Simulation summary

## InGa3O6 [R3], +1.5% uniaxial strain along [0001]
HSE06@PBE results
computed direct band gap: 3.830 eV
experiment: In0.5Ga1.5O3 (alloy, monoclinic beta-Ga2O3 type (dominant), C2/m): band gap 4.55 eV (film)

## Ti₂N₂O [Cmc2₁], under uniaxial strain of -1% in the [100] direction
LDA+U results
computed direct band gap: 2.221 eV

## SrCu₂O₂ [I4₁/amd]
revPBE+D3(BJ) results
computed direct band gap: 1.815 eV
experiment: band gap 3.3 eV (298 K)

## ordered Ca₀.₅Sr₀.₅HfO₃ [P4/mmm]
GGA-PBEsol results
computed direct band gap: 3.801 eV